DFT results

crystal & symmetry & system & method & remark & result & experimental value \\
\hline
Sc$_2$ZnO & R$\bar{3}$m & - & DFT-LDA & - & lowest optical phonon frequency at Γ (imaginary shown as negative) 134.1 1/cm & - \\
Ga$_6$As$_3$P$_2$Sb & Cm & - & DFT-LDA & doubtful: the gap is so narrow that the bands may be crossed or inverted & theoretical direct band gap 0.329 eV & - \\
AgYSeTe & R$\bar{3}$m & - & DFT (PBEsol) & - & average electron effective mass 0.57 m0 & - \\
TaMoRuIr$_{5}$ & Pmm2, No. 25 & - & BLYP & - & DOS within ~0.2 eV of E$_F$ 0.519 states/eV per atom & - \\
BiNa$_2$Cs & R$\bar{3}$m & - & DFT-LDA & - & theoretical E$_{gap}$ 0.00 eV & - \\
CuLiRbAs & P2$_1$/m & ε$_{biax}$ = +1% in the (001) plane & SevenNet-l3i5 (machine-learned potential) & - & elastic strain energy 0.607 meV atom⁻¹; average in-plane stress (σ$_{xx}$ + σ$_{yy}$)/2 (tensile > 0) 0.370 GPa & - \\
Al$_3$Nb$_4$ & I4/mmm & +3% equibiaxial strain in (001), other strain components zero & r2SCAN meta-GGA & - & DOS within ~0.2 eV of E$_F$ 0.829 states/eV per atom; elastic strain energy 29.62 meV atom⁻¹; average in-plane stress (σ$_{xx}$ + σ$_{yy}$)/2 (tensile > 0) 8.848 GPa & - \\
Kr & P63/mmc & +2% uniaxial strain along [1-100] & HSE06+D3 & without LO-TO splitting & highest phonon wavenumber at q = 0 (without LO–TO splitting) 38 1/cm & - \\
Ti4O4TeS3 & I4mm & on the lattice of Zr4O4TeS3 & HSE06+D3(BJ) & - & theoretical direct band gap 0.827 eV; median of the energy distribution of optical transitions 3.188 eV & - \\
AuCuGaAl & F-43m & - & SCAN & - & ΔE$_f$ -0.16 eV/atom & - \\
InCd$_2$AgSe$_4$ & Cm & - & r2SCAN meta-GGA & - & cell volume per atom 28.5 Å³/atom & - \\
Cu$_4$Cd$_2$S$_5$Se & P3m1 & - & HSE06 hybrid DFT & - & theoretical E$_{gap}$ 0.00 eV & - \\
NiAg3Cu4 & P2/m & - & DFT (PBEsol) & - & DOS within ~0.2 eV of E$_F$ 0.404 states/eV per atom; polycrystalline shear modulus in the Voigt-Reuss-Hill approximation 49.30 GPa; VRH Young's modulus 133.4 GPa; Poisson's ratio (Hill) 0.353; longitudinal sound velocity v$_l$ (polycrystalline) 4.664 km/s; polycrystalline transverse sound velocity 2.223 km/s & - \\
Sn$_2$Cd$_2$MgO$_5$ & Cm & - & HISS & - & theoretical E$_{gap}$ 1.88 eV & - \\
Cu$_6$Pt$_5$Ni$_3$Co$_2$ & P1 & P1-ordered, unlike-pair fraction 41% & BEEF-vdW & doubtful: it includes the strain energy of another functional's geometry & energy measured from that of the P1 ordering with an unlike-pair fraction of 59% 30.62 meV atom⁻¹ & - \\
MnTiO$_3$ & R3c & ε$_{biax}$ = -1.6% in the (0001) plane & r2SCAN meta-GGA & - & theoretical direct band gap 1.543 eV & - \\
V3CrN4 & R-3m & - & SCAN+rVV10 & doubtful: it includes the strain energy of another functional's geometry & ΔE$_f$ -1.18 eV/atom & - \\
UCdO4 & R-3m & +4.5% biaxial strain in the (0001) plane & r2SCAN+SOC & - & cell volume per atom 13.0 Å³/atom & unstrained UCdO4 (Cmmm): volume 14.09 Å³/atom (diffraction) \\
C6H9GaF3NO & P21/c & - & SevenNet-l3i5+D3(BJ) (machine-learned potential) & without LO-TO splitting & highest phonon wavenumber at q = 0 (without LO–TO splitting) 3573 1/cm & - \\
bromotrifluoromethane & Cmc2$_1$ & - & r2SCAN+D3(BJ) & - & theoretical E$_{gap}$ 5.36 eV & - \\
HfVSnS6 & P3m1 & spins alternating (10-10) planes & DFT-LDA & - & DOS within ~0.4 eV of E$_F$ 0.397 states/eV per atom; max. atomic spin moment m$_s$ 0.874 Bohr magnetons & - \\
SnCs$_2$BrCl$_3$I$_2$ & Fmm2 & - & DFT (PBEsol) & - & cell volume per atom 35.9 Å³/atom & - \\
CuRbF$_6$ & R$\bar{3}$m & constrained to the RbAgF$_6$ lattice & ωB97X & - & theoretical E$_{gap}$ 7.65 eV & - \\
KClF$_6$ & R$\bar{3}$m & - & DFT (PBEsol) & - & ΔE$_f$ -1.28 eV/atom & - \\
SrLi$_2$AsP & I4mm & - & WC & - & theoretical E$_{gap}$ 0.00 eV & - \\
Co$_3$Ir & Imm2 & ε$_{biax}$ = -0.8% in the (001) plane & MACE-MPA-0 (machine-learned potential) & - & elastic strain energy 2.250 meV atom⁻¹; average in-plane stress (σ$_{xx}$ + σ$_{yy}$)/2 (tensile > 0) -3.826 GPa & - \\
Ba2Zn2In & C2/c & - & r2SCAN+SOC & doubtful: it includes the strain energy of another functional's geometry & ΔE$_f$ -0.33 eV/atom & - \\
Pb$_2$AgLiCl$_6$ & R3 & - & r2SCAN meta-GGA & - & E$_{onset}$ (α = 10 μm⁻¹) 3.925 eV; R at 589 nm 12.79 %; n(589 nm) 2.114; extinction coefficient at 589 nm 0.000; n(193 nm) 1.869; extinction coefficient at 193 nm 1.394 & - \\
Cr2ZrTiN4 & C2/m & spins parallel & DFT (PBEsol) & - & DOS within ~0.4 eV of E$_F$ 0.327 states/eV per atom; DOS spin polarization near E$_F$ -28.50 %; max. atomic spin moment m$_s$ 2.181 Bohr magnetons & - \\
La$_2$NSeF & C2/m & - & r2SCAN meta-GGA & - & average electron effective mass 1.04 m0 & - \\
Ni$_4$Mn$_2$NbTa & P4/mmm & -1% [001] uniaxial strain & r2SCAN meta-GGA & - & net magnetization 0.71 Bohr magnetons per atom & - \\
ZnRh$_2$Fe & P4/mmm & - & WC & doubtful: it includes the strain energy of another functional's geometry & ΔE$_f$ -0.23 eV/atom & - \\